Calculated properties

La3PdIn5 (P-62m) was studied in PBEsol, where its intrinsic resistivity at 300 K equals 65 μΩ·cm.
Within PBEsol, Ti2W4Tc (I4/mmm) is found to have an intrinsic resistivity at 300 K of 8 μΩ·cm.
CaAg2 (Imma) was studied in r2SCAN, where its intrinsic resistivity at 300 K equals 8 μΩ·cm.
Within r2SCAN, NiAuZn (P4mm) is found to have an intrinsic resistivity at 300 K of 8 μΩ·cm.
calcium-intercalated graphite (CaC6) was studied in r2SCAN, where its intrinsic resistivity at 300 K equals 18 μΩ·cm. Experiment gives it a resistivity of 46 μΩ cm (in the basal plane, 300 K, dc four-probe).
Within PBEsol, LuSiS (P4/nmm) is found to have an intrinsic resistivity at 300 K of 18 μΩ·cm.
Hf2BeSiTe (P-6m2) was studied in r2SCAN, where its intrinsic resistivity at 300 K equals 20 μΩ·cm.
LaNiPdAl5 (Imm2) was studied in r2SCAN, where its intrinsic resistivity at 300 K equals 13 μΩ·cm.